{"compound": "CuIn", "space_group": "P-3m1", "method": "r2SCAN meta-GGA", "cell volume per atom [Å³/atom]": 18.8}
{"compound": "TiZr2Zn", "space_group": "R-3m, No. 166", "method": "DFT (PBE)", "cell volume per atom [Å³/atom]": 19.5}
{"compound": "BiTe", "space_group": "P-3m1, No. 164", "method": "PBE+D3", "cell volume per atom [Å³/atom]": 34.8, "experiment": "volume = 33.89 Å³/atom (diffraction)"}
{"compound": "Sr2ZrMoO6", "space_group": "P4/mmm, No. 123", "method": "DFT (PBEsol)", "cell volume per atom [Å³/atom]": 13.2}